First-principles data

cubic AgNi₄Sn (F-43m, no. 216)
functional: MACE-MPA-0 (machine-learned potential)
lowest optical phonon at the zone centre (negative if imaginary): 45.75 cm⁻¹

monoclinic MoW₃C₄ (Cm, no. 8)
functional: PBEsol
density of states within about 0.4 eV of the Fermi level: 0.437 states/eV per atom
shear modulus (Hill average): 99.06 GPa
Young's modulus (Hill average): 259.9 GPa
highest zone-centre vibration of the computed cell: 682.3 cm⁻¹
energy of mixing from WC and MoC in the Cmcm structure: -4.617 meV/atom
Poisson's ratio (Hill average): 0.312

rhombohedral Pd₂CuSn₄ (R-3m, no. 166)
functional: HISS
calculated band gap: 0.00 eV

monoclinic BePbSn₂Te₄ (P2/m, no. 10)
functional: vdW-DF-cx
density of states within about 0.2 eV of the Fermi level: 0.105 states/eV per atom

CaLaZn3In (P3m1)
functional: r2SCAN
density of states within about 0.2 eV of the Fermi level: 0.719 states/eV per atom
shear modulus (Hill average): 29.39 GPa
Young's modulus (Hill average): 73.70 GPa
elastic constant C11: 105.4 GPa
elastic constant C12: 37.49 GPa
elastic constant C13: 31.19 GPa

AuCuIn2Te4 (I-42m)
functional: r2SCAN
remark: without LO-TO splitting
highest zone-center phonon: 173 cm⁻¹

monoclinic Ga₂AsSb (Cm, no. 8), ε_[100] = -3%, uniaxial
functional: LDA
volume: 24.5 Å³ per atom

cubic Mn₃Pt (Pm-3m, no. 221), +3% equibiaxial strain in (110), other strain components zero
functional: MVS
magnetic moment: 2.81 μB per atom

HfZr2SnC4 (P3m1)
functional: LDA
remark: doubtful: it includes the strain energy of another functional's geometry
formation energy: 0.03 eV per atom

orthorhombic Zn₃Se₂Te (Imm2, no. 44), (001)-plane biaxial strain: -3%
functional: PBEsol
energy relative to the unstrained cell: 10.79 meV/atom
mean in-plane stress, positive in tension: -2.467 GPa

monoclinic Be₂Ge₂PAs₃ (C2, no. 5)
functional: PET-OMat-S (machine-learned potential)
shear modulus (Hill average): 51.28 GPa
Young's modulus (Hill average): 123.7 GPa
Poisson's ratio (Hill average): 0.206
longitudinal speed of sound in a polycrystal: 5.592 km/s
transverse speed of sound in a polycrystal: 3.401 km/s
elastic Debye temperature: 414.8 K

NbPt3 (P4/mmm)
functional: AM05
density of states within about 0.2 eV of the Fermi level: 0.803 states/eV per atom
mean Fermi velocity: 5.403 10⁵ m/s

orthorhombic VNi₂ (Immm, no. 71), lattice parameters set to MoNi₂ values
functional: GAM
calculated band gap: 0.00 eV

cubic SrAu₅ (F-43m, no. 216)
functional: HSE12s
remark: doubtful
density of states within about 0.2 eV of the Fermi level: 0.311 states/eV per atom

tetragonal Rb₂CdZrO₄ (I-4, no. 82)
functional: DD-r2SCANH
calculated smallest direct gap: 6.187 eV

tetragonal Be₂ZnHgS₄ (P-42m, no. 111)
functional: HSE06
calculated smallest direct gap: 2.966 eV

rhombohedral HfTiNi₃W (R3m, no. 160)
functional: PET-OMat-S (machine-learned potential)
formation energy: -0.22 eV per atom

monoclinic BiOI (C2/m, no. 12)
functional: LDA
calculated band gap: 1.12 eV
lab value: BiOI (P4/nmm): band gap = 1.89 eV (298 K, indirect, optical absorption)

rhombohedral YZn₂Al (R-3m, no. 166)
functional: PBEsol
resistivity times mean free path, ρλ (mean over directions): 11.70 10⁻¹⁶ Ω m²
resistivity times mean free path, ρλ (in the basal plane): 12.11 10⁻¹⁶ Ω m²
resistivity times mean free path, ρλ (along c): 10.96 10⁻¹⁶ Ω m²
Poisson's ratio (Hill average): 0.272
longitudinal speed of sound in a polycrystal: 4.916 km/s
transverse speed of sound in a polycrystal: 2.751 km/s

RuPb2 (I4/mcm)
functional: r2SCAN-L
density of states within about 0.4 eV of the Fermi level: 0.916 states/eV per atom

rhombohedral Sc₂Te₃ (R-3c, no. 167)
functional: HSE06
calculated band gap: 1.06 eV

Ca2RhNiZn (Imm2), at 9 GPa
functional: r2SCAN
density of states within about 0.2 eV of the Fermi level: 0.381 states/eV per atom

tetragonal Y₂PdCd (P4/mmm, no. 123)
functional: PBEsol
elastic constant C13: 63.23 GPa
elastic constant C33: 93.59 GPa
elastic constant C44: 35.11 GPa
Drude plasma energy (mean over directions): 4.335 eV
Drude plasma energy (in the basal plane): 4.494 eV
Drude plasma energy (along c): 3.998 eV

triclinic In₂AlGaSe₆ (P1, no. 1)
functional: rev-vdW-DF2
remark: doubtful: it includes the strain energy of another functional's geometry
energy of mixing from InGaSe3 and InAlSe3 in the Cc structure: 0.419 meV/atom

monoclinic Mg₂TeS (Cm, no. 8)
functional: LDA
volume: 25.7 Å³ per atom

triclinic CsK₃H₄O₄ (P1, no. 1)
functional: PBEsol
mean distance from K to its 11 nearest neighbours: 2.880 Å

trigonal SrZn₂P₂ (P-3m1, no. 164), under an applied pressure of 6 GPa
functional: PBEsol
calculated smallest direct gap: 1.065 eV
lab value: SrZn2P2 (P-3m1) at ambient pressure: smallest direct gap = 1.89 eV (powder, diffuse reflectance)

rhombohedral LaNiAgGa (R3m, no. 160)
functional: PBEsol
elastic Debye temperature: 230.4 K

orthorhombic Li₂GeSe₃ (Imm2, no. 44), (001)-plane biaxial strain: +2%
functional: HSE06
lowest optical phonon at the zone centre (negative if imaginary): 57.31 cm⁻¹

MoPt (Pmma), +2.4% shear strain between [010] and [001]
functional: vdW-DF3-opt2
calculated band gap: 0.00 eV

InAl2As3 (I-4m2)
functional: r2SCAN
remark: without LO-TO splitting
highest zone-center phonon: 377 cm⁻¹

BaMg3SnN4 (Cm)
functional: PET-OMat-S (machine-learned potential)
volume: 15.1 Å³ per atom